Calculated properties

formula & symmetry & system & experiment & theory & remark & result \\
\hline
trigonal MoNbS8W2 & P3m1 & neutral sulfur vacancy (site 5 of 8), 36 atoms/cell & - & r2SCAN+D3(BJ) & - & density of electronic states g(E) within roughly 0.4 eV on either side of the Fermi level 0.235 states/eV per atom \\
rhombohedral NiPd & R-3m & (11-20) slab, 6.6 Å thick film & - & LDA & - & specific surface energy 2.30 J m⁻² \\
WSeTe & P-3m1 & sheet, 2 layers & - & HSE06@PBE & - & calculated band gap 1.32 eV \\
1T-SSeSn & - & freestanding sheet, 3L & - & r2SCAN+rVV10 & - & calculated min. direct gap 1.302 eV \\
rhombohedral C2HfSi & R3m & gallium at the silicon position, substituted fraction x = 1/7 & - & GGA-PBE & doubtful: the k-points may have missed a band edge, or a crossing of bands & calculated width of the largest electronic gap close to E_F 1.363 eV; calculated HOMO-LUMO energy gap ΔE_HL 0.000 eV \\
GaSb & - & (11-20) slab, thickness of about 8 Å, with substitution of the outermost Sb by P & - & PBE+D4 & - & IP 5.23 eV \\
trigonal Au2CuSn3 & P-3m1 & (10-10) slab, 11.1 Å thick film & - & vdW-DF-cx & - & WF 4.28 eV \\
Al2CoCu & - & (110) slab, with a thickness of about 10 Å & - & GGA-PBE & doubtful & spin polarization near E_F -16.10 % \\
hcp Al & - & (10-10) slab, 9.8 Å thick film & Al (Fm-3m): mean surface energy = 1.08 J/m² (polycrystal) & MACE-MPA-0 (machine-learned potential) & - & specific surface energy 0.78 J m⁻² \\
NiCu & C2/m & (100) surface, 8.1 Å film & - & GGA-PBEsol & - & total magnetic moment per atom 0.18 μB/atom \\
monoclinic ordered Ga0.8Al0.2As & Cm & - & Ga0.8Al0.2As (alloy, F-43m): band gap = 1.7 eV (film, host layers of quantum well solar cell) & GGA-PBEsol & doubtful: it relaxed to a cell whose proportions differ from the given one's by over 8% & calculated band gap 0.56 eV \\
trigonal TaTi2W3 & P3m1 & (11-20) slab, 4.5 Å thick film & - & GGA-PBEsol & - & WF 4.60 eV \\
rhombohedral AlBi2MnO6 & R3 & - & - & GGA-PBEsol & - & atomic volume 11.6 Å³ per atom \\
trigonal ordered Mg0.5Zn0.5O & P3m1 & (11-20) slab, 8.2 Å thick film & - & WC & - & conduction band minimum below the vacuum level 3.38 eV \\
orthorhombic Al2GaN3 & Cmc21 & - & - & r²SCAN & - & a 3.132 Å; unit-cell parameter b 16.26 Å; lattice parameter c 5.055 Å; crystallographic density D_x 4.275 g/cm^3; mean nearest-neighbor separation 1.895 Å; average distance from Ga to its 4 nearest neighbors 1.944 Å \\
monoclinic Nb2PdS3Se3 & Cm & freestanding sheet, 2L & - & PBE+D3(BJ) & - & density of electronic states g(E) within roughly 0.2 eV on either side of the Fermi level 0.177 states/eV per atom \\
rhombohedral AlInO3 & R3c & - & - & rSCAN & doubtful: it includes the strain energy of another functional's geometry & ΔE_f -2.52 eV/atom \\
eta-AuSn4 & Ccce & (001) slab, 6.6 Å thick film & - & GGA-PBE & - & calculated band gap 0.00 eV \\
monoclinic IrPd2Rh & C2/m & (010) slab, 4.1 Å thick film & - & GGA-PBEsol & - & WF 4.84 eV \\
cubic Cs2F6NaSc & Fm-3m & - & - & HSE & - & calculated band gap 9.60 eV \\
rock-salt CNb & - & - & formation enthalpy = -33.2 kcal/mol (298 K) & GGA-PBEsol & doubtful: it includes the strain energy of another functional's geometry & ΔE_f -0.64 eV/atom \\
VNiSi & F-43m & neutral V vacancy, 24-atom cell & - & GGA-PBE & - & density of electronic states g(E) within roughly 0.4 eV on either side of the Fermi level 0.652 states/eV per atom; spin polarization near E_F 38.13 %; M_tot per cell 2.227 μ_B; largest atomic spin magnetic moment 0.276 μ_B \\
trigonal As2EuZn2 & P-3m1 & - & saturation moment per atom = 1.4 μB (trigonal, single crystal, 2 K, VSM magnetization) & GGA-PBEsol & - & total magnetic moment per atom 1.39 μB/atom \\
In5P2AsSb2 & R3m & (11-20) surface, 4.4 Å film & - & MACE-MPA-0+D3(BJ) (machine-learned potential) & - & specific surface energy 0.54 J m⁻² \\
trigonal Te & P3121 & neutral Te vacancy, 27-atom cell & - & GGA-PBEsol & - & mean radial shift ⟨Δr⟩ of the defect's first neighbours (negative if inward) -0.138 Å; maximum host-atom displacement 0.188 Å \\
cubic ordered Rb0.5K0.5WO3 & Fm-3m & - & - & r²SCAN & - & density of electronic states g(E) within roughly 0.4 eV on either side of the Fermi level 0.203 states/eV per atom \\
OsSe2 & - & (001) slab, thickness of about 9 Å, with substitution of the outermost Se by S & - & GGA-PBEsol & - & conduction band minimum below the vacuum level 4.72 eV \\
rhombohedral AlGaO3 & R-3 & (11-20) slab, 9.9 Å thick film & - & SevenNet-0 (machine-learned potential) & - & specific surface energy 1.43 J m⁻² \\
monoclinic ordered Sn0.5Ge0.5Bi2Te4 & Cm & - & - & PET-OMat-S+D3(BJ) (machine-learned potential) & - & bulk elastic modulus 43 GPa \\
cubic Ru & Fm-3m & - & Ru (P63/mmc): volume = 13.55 Å³/atom (diffraction) & r²SCAN & - & atomic volume 13.6 Å³ per atom \\
tetragonal GeSiW & I4mm & zinc at the germanium position, substituted fraction x = 1/9 & - & vdW-DF-cx & - & density of electronic states g(E) within roughly 0.4 eV on either side of the Fermi level 0.241 states/eV per atom \\
rock-salt PbSe & Fm-3m & I substituting for Se, 1 in 16 & undoped PbSe (Fm-3m): band gap = 0.28 eV (300 K, direct) & optB88-vdW & - & calculated width of the largest electronic gap close to E_F 0.452 eV; calculated HOMO-LUMO energy gap ΔE_HL 0.000 eV \\